Computed values

Task: estimate the GGA-PBEsol result for the (010) MgCdSSe surface [#26] (7.2 Å film).
Answer: electron affinity 4.2 eV

Task: estimate the DFT-LDA result for the (001) alpha-sodium antimony disulfide surface (8.5 Å film).
Answer: electron affinity 4.2 eV

Q: What does HSE give for the (010) surface of Sn2GeSiO8 [Imm2] (9.7 Å film)?
A: The electron affinity is 5.5 eV.

Q: What does DFT-LDA give for the (101̄0) CsInBr₃ surface [#148] (9.4 Å film)?
A: The electron affinity is 4.3 eV.

Q: What does mBEEF give for the (010) SnTaNbO₆ surface [#8] (7.7 Å film)?
A: The electron affinity is 3.6 eV.

Q: What does r²SCAN give for the (100) BaAgSeF surface [#129] (8.6 Å film)?
A: The electron affinity is 2.2 eV.

Task: estimate the HSE12 result for the (101̄0) face of cesium dibromoiodide (CsIBr₂) [#166] (11.1 Å film).
Answer: electron affinity 3.5 eV

Q: What does HSE give for the (010) face of dicopper trioxide (Cu₂O₃) [#43] (11.9 Å film)?
A: The electron affinity is 6.5 eV.

Q: What does HSE06+D3(BJ) give for a two-dimensional (2D) nanosheet of Pt₂Se₃Te [#6] (1 layer) (remark: doubtful: this k-mesh is coarse for a metal)?
A: The electron affinity is 3.9 eV.

Task: estimate the HSE06+D3 result for a sheet of Sc2S3 [P-3m1] (3 layers).
Answer: electron affinity 4.9 eV

Task: estimate the r2SCAN+rVV10 result for the (112̄0) MgZn₃Te₄ surface [#156] (4.3 Å film).
Answer: electron affinity 2.8 eV

Task: estimate the WC result for the (112̄0) MgGeSb₂ surface [#156] (4.4 Å film).
Answer: electron affinity 4.3 eV

Task: estimate the rev-vdW-DF2 result for the (001) AgAs₂ surface [#14] (15.4 Å film).
Answer: electron affinity 4.6 eV

Task: estimate the GGA-PBEsol result for the (112̄0) KLi₂LuSb₂ surface [#164] (11.5 Å film).
Answer: electron affinity 2.9 eV

Task: estimate the vdW-DF2 result for the (112̄0) CsSrSbBr₆ surface [#149] (15.2 Å film) (remark: doubtful: the cells may differ in a second way, such as a distortion that only some of them made, so their differences needn't come from the stated change).
Answer: electron affinity 4.0 eV

Task: estimate the HSEsol result for a two-dimensional (2D) nanosheet of ReSeTe [#2] (2 layers).
Answer: electron affinity 3.8 eV

Q: What does HSE12s give for the (100) Ra₂TeF₂ surface [#139] (8.9 Å film)?
A: The electron affinity is 1.7 eV.

Task: estimate the rVV10 result for a two-dimensional (2D) nanosheet of germanium monosulfide (GeS) [#186] (1 layer) (remark: doubtful).
Answer: electron affinity 4.2 eV
As measured, GeS (Pnma) has an electron affinity of 4.11 eV (photoemission ionisation energy minus band gap).

Q: What does HSE give for the (112̄0) WTi₂SiC₄ surface [#156] (4.8 Å film) (remark: doubtful: this k-mesh is coarse for a metal)?
A: The electron affinity is 3.6 eV.

Q: What does r²SCAN give for a neutral S-on-Pt antisite (next to 1 S and 5 Se) in a sheet of Pt2SSe3 (24-atom cell)?
A: The electron affinity is 4.5 eV.

Task: estimate the HISS result for the (001) LiScSi₂O₆ surface [#15] (10.1 Å film).
Answer: electron affinity 1.9 eV

Q: What does GGA-PBEsol give for the (010) face of lead hafnate (PbHfO₃) [#11] (5.1 Å film)?
A: The electron affinity is 2.4 eV.

Q: What does GGA-PBEsol give for the (010) SrTlO₂Br surface [#11] (6.5 Å film)?
A: The electron affinity is 3.4 eV.

Q: What does r²SCAN give for the (100) KNa₂VO₄ surface [#121] (11.5 Å film)?
A: The electron affinity is 2.5 eV.